Calculated properties

| compound | space group | system | functional | remark | result | experiment |
|---|---|---|---|---|---|---|
| VMoO5 | P4/n | - | r2SCAN-L | - | density of states N(E) averaged over approximately E$_F$ ± 0.4 eV 0.142 states/eV per atom; DOS spin polarization near E$_F$ 33.70 %; largest atomic spin magnetic moment 0.799 μ_B | ordered moment 0.41 μB (for V, 2 K, neutron powder diffraction) |
| MgTi$_2$O$_4$ | R3m | - | hybrid DFT (HSE06) | doubtful: the cell's symmetry or starting geometry may have kept it from a lower structure | density of states N(E) averaged over approximately E$_F$ ± 0.4 eV 0.279 states/eV per atom | - |
| Zr$_3$MnAl$_3$Si$_2$ | P$\bar{6}$2m | neutral Mn-on-Si antisite defect ($\mathrm{Mn_{Si}}$), 27-atom cell | HISS | - | density of states N(E) averaged over approximately E$_F$ ± 0.4 eV 0.294 states/eV per atom | - |
| Ru$_6$CoAg | P4/mmm | - | hybrid DFT (HSE06) | - | density of states N(E) averaged over approximately E$_F$ ± 0.4 eV 0.867 states/eV per atom | - |